Simulation summary

PET-OMAD-S+D3(BJ) (machine-learned potential) gives tetragonal Cu2GaAlS4 in I-4 (biaxially strained by +0.75% in the (001) plane) an atomic volume of 17.7 Å3/atom.

PET-OMAD-S (machine-learned potential) gives MgZn3O4 in P3m1 an atomic volume of 11.8 Å3/atom.

DFT (LDA) predicts that cubic In in Fm-3m has an atomic volume of 24.9 Å3/atom. Experimentally, In (I4/mmm) has a volume of 26.14 Å³/atom (diffraction).

DFT (PBE) gives cubic Laves phase NaPt2 an atomic volume of 18.1 Å3/atom. Experiment gives it a volume of 17.45 Å³/atom (diffraction).

DFT (PBE) predicts that orthorhombic GeSb2SeTe3 in Imm2 has an atomic volume of 32.7 Å3/atom.

DFT (r2SCAN) predicts that monoclinic Ga3AlAs3Sb in Cm has an atomic volume of 24.3 Å3/atom.

rev-vdW-DF2 predicts that trigonal GeY2Sb2Te7 in P3m1 (biaxially strained by +1.5% in the (0001) plane) has an atomic volume of 32.6 Å3/atom.

DFT (PBEsol) gives Zn7SSe6 in Imm2 (-1.2% uniaxial strain along [100]) an atomic volume of 21.8 Å3/atom.

PET-OMat-S+D3(BJ) (machine-learned potential) predicts that tetragonal ordered Sc0.5In0.5N in P4/mmm (-1.5% [001] uniaxial strain) has an atomic volume of 11.9 Å3/atom.

rev-vdW-DF2 gives Sr2Pb2O3S in Fmm2 an atomic volume of 21.2 Å3/atom.

r2SCAN+D3(BJ) predicts that monoclinic ordered SnS1.5Se0.5 in Cm (at a pressure of 3 GPa) has an atomic volume of 22.0 Å3/atom.

SevenNet-l3i5 (machine-learned potential) predicts that VO2 in I4/mmm has an atomic volume of 24.7 Å3/atom. As measured, VO2 (P21/c) has a volume of 9.84 Å³/atom (diffraction).

DFT (PBE) predicts that trigonal NaLiNi4O6 in P-3m1 has an atomic volume of 9.3 Å3/atom.

DFT (PBE) gives CaFCl in P63/mmc an atomic volume of 18.7 Å3/atom. Measurements on CaFCl (P4/nmm) find a volume of 17.23 Å³/atom (diffraction).

DFT (PBE) predicts that YTaO4 in P-4m2 has an atomic volume of 11.6 Å3/atom. As measured, YTaO4 (P2/c) has a volume of 12.22 Å³/atom (diffraction).

DFT (PBEsol) predicts that cubic perovskite CaSnO3 in Pm-3m has an atomic volume of 13.0 Å3/atom. Experimentally, it has a volume of 10.97 Å³/atom (diffraction).

SevenNet-0 (machine-learned potential) gives trigonal ordered HgS0.5Se0.5 in P3m1 (biaxially strained by +1% in the (0001) plane) an atomic volume of 29.2 Å3/atom.

PET-OMat-S (machine-learned potential) predicts that Pt3PdSi4 in Pm has an atomic volume of 15.3 Å3/atom.

PBE+U predicts that Gd5Sn2Ge2 in Cmce has an atomic volume of 27.5 Å3/atom.

DFT (PBE) predicts that rhombohedral K6InAuS4 in R-3 has an atomic volume of 35.0 Å3/atom.

DFT (r2SCAN) gives trigonal SnGeSi2O8 in P3 an atomic volume of 17.8 Å3/atom.

PW91 predicts that B2 NiAl in Pm-3m (+2% [111] uniaxial strain) has an atomic volume of 12.2 Å3/atom. In experiments on unstrained NiAl (Pm-3m), the volume is 11.96 Å³/atom (diffraction).

DFT (PBE) gives rhombohedral ordered ZrS1.75Se0.25 in R3m an atomic volume of 24.4 Å3/atom.

PBE+D3(BJ) gives trigonal WReS2Se2 in P3m1 an atomic volume of 18.3 Å3/atom.

PET-OMat-S (machine-learned potential) predicts that Sr2ZrNbO6 in Amm2 (at 2 GPa) has an atomic volume of 14.0 Å3/atom.

DFT (PBE) gives HfZr3O8 in C222 an atomic volume of 14.5 Å3/atom.

WC predicts that tetragonal NbMoC2 in P4/mmm has an atomic volume of 10.6 Å3/atom.

DFT (r2SCAN) gives tetragonal Re2AuGa in P4/mmm an atomic volume of 14.9 Å3/atom.

MACE-MPA-0 (machine-learned potential) predicts that WC-type VN in P-6m2 (at a pressure of 9 GPa) has an atomic volume of 8.5 Å3/atom. In the lab, VN (Fm-3m) at ambient pressure shows a volume of 8.79 Å³/atom (diffraction).

DFT (PBE) predicts that Heusler CuNi2Sn has an atomic volume of 13.4 Å3/atom. Experimentally, CuNi2Sn (Fm-3m) has a volume of 13.05 Å³/atom (diffraction).

DFT (PBEsol) predicts that monoclinic TiO2 in C2 has an atomic volume of 24.7 Å3/atom. When TiO2 (P42/mnm) is measured, the volume is 10.38 Å³/atom (diffraction).

SevenNet-0+D3(BJ) (machine-learned potential) gives monoclinic ordered WS1.25Te0.75 in Pm (at a pressure of 4 GPa) an atomic volume of 18.7 Å3/atom.